Cs2CoF5 in P4/mmm; HSE06 hybrid DFT; magnetic moment per atom 0.00 μB/atom
GeS4Te4V4 in F-43m, #216, spins: c; r²SCAN with spin-orbit coupling; signed inversion gap at the r2SCAN level (positive if normal, negative if inverted) 0.11 eV
Y2Se3 in Fddd; HSE06 hybrid DFT; theoretical smallest valence-to-conduction band separation at the same k-point 2.19 eV
NaO8V4 in Cm, #8; r²SCAN+U; magnetic moment per atom 0.38 μB/atom
CrLiO6Si2 pyroxene in C2/c, #15; r²SCAN+U (remark: the magnetic order is undecided); magnetic moment per atom 0.00 μB/atom
InKSe2(101) surface in I-42d, #122; r2SCAN meta-GGA; E_surf 0.34 J/m2
InPt2Y in P63/mmc, #194; r²SCAN+rVV10; volume 19.9 Å^3/atom
CoTi5 in Cmcm, #63; r2SCAN meta-GGA; bulk modulus B 131 GPa
AgCr3O8 in C2/m; r²SCAN+U; density 4.07 g/cm3; E_compound − E_competing phases -15 meV/atom
Li2O3Si in Cmc21, #36; AFQMC on cohesion (with the RPA's size correction); AFQMC cohesive energy 5.50 eV per atom; fraction of the cohesive energy due to electron correlation 30 %
SrAl2Sb2O7 in R32; HSE06 hybrid DFT; theoretical Eg 4.38 eV
AsCoSb in P21/c, #14; r2SCAN meta-GGA; shear elastic modulus 91 GPa; Young's modulus 219 GPa
KNbS2 in P63/mmc, #194; HSE06 hybrid DFT; theoretical smallest valence-to-conduction band separation at the same k-point 1.65 eV; theoretical SOC-corrected band gap 1.36 eV
Ga2O4V in P4122, #91; r²SCAN+U; bulk modulus B 202 GPa
LiAlGeS4 in I-4; HSE06 hybrid DFT; theoretical Eg 3.89 eV
B2TaW in Amm2, #38; r2SCAN meta-GGA; bulk modulus B 330 GPa [lab value: Ta0.5W0.5B (alloy, Cmcm): bulk modulus 337 GPa (radial X-ray diffraction in a diamond-anvil cell)]
Ac3SiTe2 in Fddd; r²SCAN+rVV10; magnetic moment per atom 0.00 μB/atom
FeLiO10Si4 in P2/c, #13; r²SCAN+U; volume 13.9 Å^3/atom
Sc3OsO in Cmcm; r2SCAN meta-GGA; density 7.07 g/cm3; E_compound − E_competing phases 35 meV/atom; E_coh 6.14 eV per atom; electronic density of states at the Fermi level N(EF) 0.69 per eV per atom
Mn4O9P2 in P21/c, #14; the RPA on the spins' coupling (on r²SCAN+U's orbitals); RPA energy gain of ferromagnetic over antiparallel alignment -31 meV per magnetic atom
Mg4O5V in R-3m, #166; r²SCAN+U; shear elastic modulus 129 GPa; Young's modulus 309 GPa
BaNb4O6 in P4/mmm, #123, double counting: fixed, bands: pbesol, kelvin: 600; PBEsol+DMFT at 600 K with no U on the anions and a fixed double counting, paramagnetic; charge gap of the paramagnetic DMFT solution 0.0 eV; m*/m_band (DMFT) 1.11; Sommerfeld coefficient γ per formula unit from DMFT 8.6 mJ/(mol K²); maximum persistent local magnetic moment along one axis in the paramagnetic state (DMFT) 0.13 Bohr magnetons; max. local √⟨m_z²⟩ (DMFT) 1.588 Bohr magnetons
rhombohedral In2O3; r2SCAN meta-GGA; density 7.23 g/cm3; E_compound − E_competing phases 21 meV/atom; E_coh 4.47 eV per atom [lab value: density 7.31 g/cm³ (corundum type, calculated from cell); In2O3 (Ia-3): cohesive energy 4.46 eV per atom (heats of formation)]
Al7LuMn5 in Imm2, #44; r²SCAN+DMFT at 600 K with a fixed double counting; minimum of the magnetic-ion character at the VBM and at the CBM (DMFT, 0 if gapless or if the gap is set by a wide band) 0.00 %; average long-lived magnetic moment of the Mn atoms from DMFT 1.39 Bohr magnetons